DFT results

With PET-MAD-S 1.6 (machine-learned potential), we obtain for β-tungsten silicide (+2% equibiaxial strain in (11-20), other strain components zero) (remark: without LO-TO splitting) a highest optical phonon frequency at Γ of 406 cm-1. Experimentally, WSi2 (I4/mmm) has a highest zone-centre phonon of 450 cm⁻¹ (film, Raman scattering).

Calculations on Mo3ReS8 (space group Imm2) (under uniaxial strain of +1.5% in the [100] direction) with rev-vdW-DF2 (remark: doubtful) yield a density of states N(E) averaged over approximately EF ± 0.4 eV of 0.262 states/eV per atom.

With GGA-PBE, we obtain for In3PAsSb (space group Cm) ((001) in-plane biaxial strain of +0.75%) an a of 14.79 Å, a lattice constant b of 4.457 Å, a c of 6.220 Å, a density of 5.126 g/cm³, a nearest-neighbor distance averaged over all atoms of 2.657 Å and a shortest bond length from As to its first coordination sphere of 2.684 Å.

Calculations on Sr2Hf7O16 (space group R-3) ((0001) in-plane biaxial strain of -2.25%) with MACE-MPA-0 (machine-learned potential) yield a ΔE vs. the undeformed cell of 13.67 meV per atom and a half-trace of the in-plane stress tensor (compression negative) of -7.847 GPa.

Calculations on B5N4P (space group R3m) with PET-MAD-S 1.6 (machine-learned potential) (remark: without LO-TO splitting) yield a highest optical phonon frequency at Γ of 1187 cm-1.

With GGA-PBEsol, we obtain for CaGa2 (space group R-3m) a density of 4.179 g/cm³, a nearest-neighbor distance averaged over all atoms of 2.781 Å, an a of 3.732 Å, a c of 17.74 Å and an average distance from the Ga site to its 3 nearest neighbors of 2.631 Å.

With HSE, we obtain for 6H-carborundum (starting from P63mc structure 1) a theoretical E_gap of 2.97 eV. In experiments on SiC (P63mc), the band gap is 2.86 eV (α (mainly 6H), 298 K).

Calculations on ZnSiN2 (space group P21/c) (-1% biaxial strain in the (001) plane) with GGA-PBE yield a ΔE vs. the undeformed cell of 2.559 meV per atom and a half-trace of the in-plane stress tensor (compression negative) of -3.249 GPa.

With GGA-PBEsol, we obtain for ZnHfH6 (space group R-3m) (at 20 GPa) an atomic volume of 5.7 Å³/atom.

Calculations on SrSb2V2O9 (space group Aea2) with PBE+U yield a largest on-site spin moment of 0.000 μ_B.

Calculations on SnSi7 (space group P3m1) ((0001) in-plane biaxial strain of +2%) with PET-MAD-S 1.6 (machine-learned potential) yield a ΔE vs. the undeformed cell of 9.708 meV per atom and a half-trace of the in-plane stress tensor (compression negative) of 3.428 GPa.

With SCAN, we obtain for TaTi2RuO8 (space group Pmmm) a density of states N(E) averaged over approximately EF ± 0.4 eV of 0.292 states/eV per atom, a spin polarisation near the Fermi level of -55.76 % and a largest on-site spin moment of 0.956 μ_B.

With WC, we obtain for PtNi3Si4 (space group Cmc21) (+1.6% uniaxial strain along [010]) a density of states N(E) averaged over approximately EF ± 0.4 eV of 0.301 states/eV per atom, a ΔE vs. the undeformed cell of 1.894 meV per atom and a uniaxial stress (+ tensile, − compressive) of 2.631 GPa.

With GGA-PBEsol, we obtain for CoBi2FeO6 (space group C2/m) (cell parameters taken from TiBi2FeO6) a theoretical E_gap of 0.00 eV.

Calculations on Fe2CoPdB2 (space group Cm) with WC yield a net spin moment of 0.94 μ_B/atom.

With rSCAN, we obtain for HgIn (space group R-3m) a theoretical E_gap of 0.00 eV. Experiment gives it a band gap of 0 eV (a metal, no gap).

Calculations on lead zirconate titanate 50/50 (Pb2ZrTiO6) (space group Imm2) with DFT-LDA yield an atomic volume of 12.9 Å³/atom.

Calculations on RuNi2AgAl4 (space group P4/mmm) with PET-OMat-S (machine-learned potential) yield an isotropic shear modulus μ (Hill approximation) of 44.40 GPa, a Hill Young's modulus EH of 121.3 GPa, a C11 of 246.0 GPa, a C12 of 70.02 GPa, a C13 of 137.6 GPa and a C33 of 171.2 GPa.

With MACE-MPA-0 (machine-learned potential), we obtain for RhIr3O8 (space group Cmmm) a heat of formation of -0.95 eV/atom.

With GGA-PBE, we obtain for TiNbCo4 (space group F-43m) (-0.75% biaxial strain in the (001) plane) an atomic volume of 12.4 Å³/atom.

With PBE+U, we obtain for EuMoBC (space group Pnma) an atomic volume of 15.6 Å³/atom.

With GGA-PBE, we obtain for MgZnO2 (space group P4/mmm) (under uniaxial strain of +1% in the [100] direction) a ΔE vs. the undeformed cell of 0.713 meV per atom and a uniaxial stress (+ tensile, − compressive) of 2.221 GPa.

With PBE+U, we obtain for Fe2V3NiO8 (space group Cm) a heat of formation of -2.07 eV/atom.

Calculations on Ga4Al2N5P (space group P3m1) with MACE-MPA-0 (machine-learned potential) yield a C44 of 58.55 GPa, a ν_VRH of 0.269, a Vickers hardness predicted by an empirical model of 10.63 GPa, a polycrystalline longitudinal elastic wave velocity vl of 6.863 km/s, a vt (polycrystal) of 3.859 km/s and an elastic-constant Debye temperature TD of 547.9 K.